First-principles data

formula  space group  system  method  remark  result  lab value
Sb2SeTe2  -  ultrathin sheet  DFT (r2SCAN)  -  hole conductivity effective mass (directional harmonic mean) 0.230 mₑ  -
LaYO3  P3m1  (10-10)-plane biaxial strain: +3%  DFT (r2SCAN)  -  strain energy 6.946 meV per atom; average in-plane stress (tensile positive) 2.578 GPa  -
alpha′-Ag3In  Pm-3m  -  DFT-PBEsol  -  single-crystal elastic constant C44 45.78 GPa  -
PbSrHfNbO6  F-43m  -  MACE-MPA-0 (machine-learned potential)  -  lowest Γ-point phonon frequency excluding acoustic modes (imaginary reported as negative) -120.1 cm-1  -
Li3Ag3Sn2  R3m  -  PBE+D3  -  calculated band gap 0.00 eV  -
HgZnSeTe  R3m  (10-10)-plane biaxial strain: -3%  DFT-PBEsol  without LO-TO splitting  ω_max(Γ) 188 cm-1  -
Si5C3  Pm  ε_[100] = +2%, uniaxial  rev-vdW-DF2  -  density of states within about 0.2 eV of the Fermi energy 0.133 states/eV per atom; strain energy 4.637 meV per atom; σ_uniaxial (tensile > 0) 5.665 GPa  -
WN  P63mc  -  PET-MAD-S 1.6 (machine-learned potential)  -  cell volume per atom 11.8 Å^3/atom  WN (P-6m2): volume 10.23 Å³/atom (diffraction)
ScAlO3  P6_3/mmc  -  MACE-MPA-0+D3(BJ) (machine-learned potential)  -  formation enthalpy -3.50 eV atom⁻¹  -
Mg2Sb2O7  C2/m  -  LAK  -  cell volume per atom 13.7 Å^3/atom  -
TiWS3Se  P3m1  -  GFN1-xTB (tight binding)  without LO-TO splitting  ω_max(Γ) 408 cm-1  -
ScBiSb2Se2Te4  -  ultrathin sheet  hybrid DFT (HSE06)  doubtful  valence band maximum below the vacuum level 5.75 eV  -